First-principles data

* quartz (SiO2) in P3_221, biaxial ε∥ = +2%, (0001) plane: WC volume 13.5 Å³/atom; vs expt.: unstrained SiO2 (P3221): volume = 12.56 Å³/atom (diffraction)
* FeCa2O3Cl, 2D sheet, strained +2% along both in-plane axes: r²SCAN theoretical band gap 0.00 eV
* rhombohedral VGaCGe in R3m: RPBE density of states within about 0.2 eV of the Fermi level 0.618 states/eV per atom, mean Fermi velocity 4.064 10⁵ m/s
* trigonal Zn3MgS2Se2 in P3m1, at a pressure of 4 GPa: HSE06@PBE theoretical smallest direct gap 3.105 eV
* B2 AuY in Pm-3m: PBE volume 23.4 Å³/atom; vs expt.: volume = 22.54 Å³/atom (diffraction)
* trigonal ZnMgO2 in P3m1: PBEsol formation energy -2.10 eV/atom
* rhombohedral Al8C4S3O in R3m, biaxial ε∥ = +1.5%, (0001) plane: PBEsol strain normal to the (0001) plane -0.702 %
* orthorhombic RuSr2O2S2 in Imm2, biaxial ε∥ = -1%, (001) plane: PBEsol energy relative to the unstrained cell 2.770 meV/atom, mean in-plane stress, positive in tension -2.404 GPa
* cubic Al4AsP3 in P-43m: RPBE theoretical band gap 1.36 eV
* cubic InAs in F-43m: GFN1-xTB (tight binding) volume 28.2 Å³/atom; vs expt.: volume = 27.79 Å³/atom (diffraction)
* monoclinic Ti3HfSi3Ge in Pm: PET-OMAD-S (machine-learned potential) lowest optical phonon at the zone centre (negative if imaginary) 120.6 cm⁻¹
* GaSe, 2D sheet: PBE0@PBE electron affinity 2.97 eV
* tetragonal HfSiO4 in P-42_1m, at a pressure of 5 GPa: r²SCAN mean electron effective mass 1.61 m_e
* trigonal SiGe in P-3m1: r²SCAN (remark: without LO-TO splitting) highest zone-center phonon frequency 490 cm-1; vs expt.: Si0.5Ge0.5 (diamond-type random alloy, Fd-3m): highest zone-centre phonon = 490 cm⁻¹ (film, 300 K, Raman scattering)
* monoclinic NiFe3B4 in Pm: SevenNet-0 (machine-learned potential) shear modulus (Hill average) 82.92 GPa, Young's modulus (Hill average) 224.1 GPa, Poisson's ratio (Hill average) 0.352, longitudinal speed of sound in a polycrystal 7.165 km/s, transverse speed of sound in a polycrystal 3.428 km/s, elastic Debye temperature 575.6 K
* GeSi7 in P-4m2, -2% biaxial strain in the (001) plane: PBE strain normal to the (001) plane 1.477 %
* SnGeSi2O8 in P1, -0.75% uniaxial strain along [001]: PBEsol (remark: doubtful) hole mass (harmonic mean over directions) 5.211 m_e
* cubic ScAs in F-43m: MS2 volume 28.6 Å³/atom; vs expt.: ScAs (Fm-3m): volume = 20.39 Å³/atom (diffraction)
* GaInS2, 2D sheet, in the InGaSe2 lattice: r²SCAN (remark: doubtful) electron affinity 4.78 eV
* MnNiTi2O6 in R3: PBEsol+U net magnetic moment 0.30 μB/atom
* SrY in Cmmm: PBEsol (remark: doubtful) density of states within about 0.4 eV of the Fermi level 1.667 states/eV per atom
* tetragonal VN in I4/mmm, in the CrN lattice: HSEsol net magnetic moment 0.00 μB/atom
* trigonal SnSi2CGe2 in P3m1, biaxial ε∥ = -2%, (0001) plane: LDA volume 18.1 Å³/atom
* Ga3Cu3Se2STe3, 2D sheet: PBE density of states within about 0.2 eV of the Fermi level 0.379 states/eV per atom